DFT results

PBE run on ordered Sc0.5Ga0.5N in R-3m, (10-10) surface, thickness t = 5.4 Å (remark: doubtful: the cells may differ in a second way, such as a distortion that only some of them made, so their differences needn't come from the stated change) finished: distance between the film's outermost nuclei = 7.732 Å
optB86b-vdW run on MoCoSi in F-43m finished: magnetic moment = 0.20 μB per atom
PBEsol run on TaW3Ag in Cm, (010) surface, thickness t = 4.6 Å finished: density of states within about 0.2 eV of the Fermi level = 1.055 states/eV per atom
PBE run on SnGe2N4 in Cc, Al substituting for Ge (site 2 of 2), 1 in 8 finished: lattice constant a = 6.987 Å, lattice constant b = 10.18 Å, lattice constant c = 6.113 Å, mean distance from the doped site to its 4 nearest neighbours = 1.921 Å, change in volume per atom = 0.196 %
PET-OMat-S (machine-learned potential) run on ZnSiCS in R3m, (11-20) surface, thickness t = 4.9 Å finished: surface energy = 0.99 J/m²
LDA run on ordered Sb2Te0.75Se0.5S1.75 in Pm finished: electron effective mass = 0.28 electron masses
PBE run on TiWN in P3m1 finished: volume = 12.3 Å³ per atom
PBEsol run on Mg2AsI in P3m1, (11-20) surface, thickness t = 6.2 Å finished: surface energy = 0.59 J/m²
SevenNet-0 (machine-learned potential) run on SnGeBi4Te8 in P-1, P substituting for Te (site 2 of 4), 1 in 16 (remark: doubtful: it includes the strain energy of another functional's geometry) finished: substitution energy = 1.19 eV
PBE run on GaSb in P3m1, neutral Ga vacancy, 36-atom cell, Sb-rich (remark: doubtful: it includes the strain energy of another functional's geometry) finished: formation energy = 1.16 eV
PBE+rVV10L run on 3R-WS2 in R3m, sheet, 1 layer finished: computed smallest direct gap = 1.849 eV; vs measured: bulk WS2 (3R, R3m): smallest direct gap = 2.06 eV (77 K, A exciton transition energy, exciton binding not added)
PBE+D3 run on ordered Sn0.25Si0.75O2 in Cmmm, neutral vacancy on the Si sublattice (site 1 of 2), 24-atom supercell, referenced to the pure elements (remark: doubtful: it includes the strain energy of another functional's geometry) finished: formation energy = 13.13 eV
PBE run on C in I41/amd, substitutional P impurity, -1% (001) epitaxial strain, dopant fraction 1/32 (remark: doubtful: it includes the strain energy of another functional's geometry) finished: substitution energy = 6.95 eV
r2SCAN run on ordered Sn0.25Ge0.75Se0.5Te0.5 in Pm, neutral antisite Te on the Se sublattice (3-fold site), 32-atom supercell, referenced to the pure elements finished: formation energy = 0.38 eV
SCAN run on rocksalt PbTe, As on the Te site, 1 in every 16 substituted (remark: doubtful: it includes the strain energy of another functional's geometry) finished: substitution energy = 1.26 eV
PBE+D3 run on ordered Zn0.5Hg0.5S0.5Te0.5 in R3m, (11-20) surface, thickness t = 4.3 Å (remark: doubtful: it includes the strain energy of another functional's geometry) finished: surface energy = 0.41 J/m²
PBE run on cubic PdSe2, neutral vacancy on the Pd sublattice, simulation box of 24 atoms finished: density of states within about 0.4 eV of the Fermi level = 0.574 states/eV per atom
PBEsol run on PdNiGeSi in Pmn21, (100) surface, thickness t = 10.0 Å finished: work function = 4.66 eV
optB88-vdW run on rhombohedral Bi2Se3, 2D slab, 2 monolayers finished: computed smallest direct gap = 0.529 eV; vs measured: Bi2Se3 (tetradymite-type, 2 quintuple layers, R-3m): optical gap = 0.8 eV (few layers, film, 2 layers, optical absorption)
PBE run on FePtNi in Cm, neutral vacancy on the Ni sublattice (next to 3 Fe, 3 Ni and 6 Pt), simulation box of 36 atoms finished: density of states within about 0.4 eV of the Fermi level = 0.991 states/eV per atom, spin polarisation near the Fermi level = -49.69 %, net spin moment of the cell = 46.48 μB, largest spin moment on one atom = 2.973 μB
PET-MAD-S 1.6 (machine-learned potential) run on TiSiC2 in R3m (remark: without LO-TO splitting) finished: highest zone-center phonon = 781 cm⁻¹
PBEsol run on Ge7Si5 in P1, Sb on the Ge site (next to 3 Ge and 1 Si), 1 in every 21 substituted finished: substitution energy = 0.94 eV
PBE run on Ga2NP in P3m1, neutral interstitial O, biaxial ε∥ = -4.5% on (0001), 36 atoms/cell finished: density of states within about 0.4 eV of the Fermi level = 0.083 states/eV per atom
r²SCAN+SOC run on ThCu2, (10-11)-oriented film, ca. 10 Å thick, outermost copper exchanged for zinc finished: work function = 3.34 eV
optB88-vdW run on WMo2ReSe8 in Imm2, P on the Se site (site 3 of 4), 12.5% P doping (remark: doubtful: the average over energy may be far from the value at the Fermi level itself, and can even change the other way) finished: density of states within about 0.4 eV of the Fermi level = 0.365 states/eV per atom
PBEsol run on ScInGaN3 in P3m1, (11-20) surface, 7.9 Å film finished: surface energy = 2.08 J/m²
PBEsol run on TiTa2NbC4 in Cmmm, B on the C site (next to 1 Nb, 4 Ta and 1 Ti), 6.25% B doping finished: density of states within about 0.4 eV of the Fermi level = 0.315 states/eV per atom
PBEsol run on Li2Sr2CTe in Pmn21, (100) surface, thickness t = 4.1 Å finished: electron affinity = 2.17 eV
WC run on FeCoB in Ima2, (010) surface, 7.5 Å film finished: work function = 3.49 eV
MACE-MPA-0 (machine-learned potential) run on CsScMoWO8 in P3m1 finished: transverse speed of sound in a polycrystal = 2.084 km/s, elastic Debye temperature = 245.8 K
PBE run on ordered PbHf0.5Ti0.5O3 in P4mm, neutral vacancy on the O sublattice (next to 1 Hf), simulation box of 30 atoms finished: computed widest gap near the Fermi level = 1.223 eV, computed gap between filled and empty levels = 0.914 eV
PBE run on Ta4NbVC2N4 in P3m1 (remark: doubtful: the cell and its end members may not have kept one structure) finished: energy of mixing from Ta2NbCN2 and Ta2VCN2 in the P3m1 structure = 3.875 meV/atom